Calculated properties

rhombohedral beryllium sulfate (BeSO₄) [R32, No. 155] by r2SCAN+rVV10 -> V/N 15 A^3/atom [experimental value: BeSO4 (I-4): volume 11.59 Å³/atom (diffraction)]
orthorhombic KSiAsTe [Pca2₁, No. 29] by the study of doping limits (r2SCAN, against HSE06's band edges) -> n-type Fermi-level limit below EC 0.29 eV
monoclinic CdSc₄HfAs₆O₂₄ [Cm, No. 8] by r2SCAN -> volumetric mass density 5.12 g/cm3, energy relative to competing phases 8 meV per atom
triclinic V₂NiCa₂O₉ [P1̄, No. 2] by r2SCAN+U -> compression modulus 78 GPa
monoclinic Be₂Ge₂SbAs₃ [C2, No. 5] by r2SCAN -> shear modulus of elasticity 53 GPa, modulus of elasticity 127 GPa
Bi5TiSi5BO21 [P1] by B3LYP -> V/N 13 A^3/atom
rhombohedral Zr₂ScO₂ [R3̄m, No. 166] by r2SCAN -> volumetric mass density 6.13 g/cm3, cohesive energy 6.62 eV/atom, electronic density of states at the Fermi level N(EF) 0.361 per eV per atom
tetragonal Al₁₀Ga₄Ca₂Sr₁₀O₃₂Te (130) surface [I4̄, No. 82] by r2SCAN -> γ_surf 1.1 J/m²
monoclinic Sc₁₀Y₂K₂Ge₃S₁₂ [C2/m, No. 12] by r2SCAN -> E_f -1.9 eV/atom
monoclinic Ni₂Fe [P2/m, No. 10] by r2SCAN -> volumetric mass density 8.76 g/cm3, energy relative to competing phases 49 meV per atom, cohesive energy 4.73 eV/atom, electronic density of states at the Fermi level N(EF) 0.67 per eV per atom [experimental value: Ni2Fe (awaruite, Pm-3m): density 8.1 g/cm³ (natural mineral, specific gravity, minor Co, S and SiO2)]
Y2OsPtAl2 [Pmc21], (010) surface by r2SCAN -> γ_surf 1.5 J/m²
tetragonal RaBa₃SrO₉ [I4mm, No. 107] by r2SCAN -> V/N 17 A^3/atom